According to r²SCAN+rVV10, Tl₄Hg₃O₄ [P2/m, no. 10] has a density ρ of 10.03 g/cc, an energy relative to the most stable decomposition products of 19 meV atom⁻¹ and an atomization energy per atom of 2.66 eV/atom.
According to DFT-r2SCAN, BiBO3 [Cc] has an average volume per atom of 13 Å³/atom. Measurements on BiBO3 (P21/c) find a volume of 13.07 Å³/atom (diffraction).
At the a study of an altermagnet's splitting in HSE06 (with r²SCAN+U's k-mesh correction) level, NiRuO₂(OH)₂ [Fdd2, no. 43] (remark: from a coarse k-mesh) shows a mean AM spin splitting at the HSE06 level of 0.054 eV.
At the DFT-r2SCAN level, LiAlC [Pnma, no. 62] shows a total magnetic moment per atom of 0.0 μ_B/atom.